First-principles data

With DFT (r2SCAN), we obtain for Ca₂PtGe₃ [Cm] a volume of 20 Å³/atom. Experimentally, Ca2PtGe3 (P6/mmm) has a volume of 21.75 Å³/atom (diffraction).
Calculations on KCd₂RhF₈ [P2/m] with r²SCAN shifted to the HSE06 gap yield an absorption threshold for vertical transitions at α = 1 μm⁻¹ of 4.17 eV, a theoretical absorption onset relative to the band gap of 0.30 eV, an absorption threshold for vertical transitions at α = 10 μm⁻¹ of 6.81 eV, an absorption coefficient at 589 nm from direct transitions of 0.00 per μm and an ideal PCE at 0.5 μm absorber thickness (direct transitions only) of 0.0 %.
With r²SCAN+U+rVV10, we obtain for Tl₆Fe₃Br₁₄ [P1] an average Bader volume per Tl atom of 31.4 Å³, an average Bader volume per Fe atom of 12.3 Å³ and an average Bader volume per Br atom of 37.2 Å³.
With DFT (r2SCAN), we obtain for MgZrCuZn [F4̄3m] a mean Bader charge on magnesium atoms of 1.56 e, a mean Bader charge on zirconium atoms of 1.27 e, a mean Bader charge on copper atoms of -1.48 e and a mean Bader charge on zinc atoms of -1.35 e.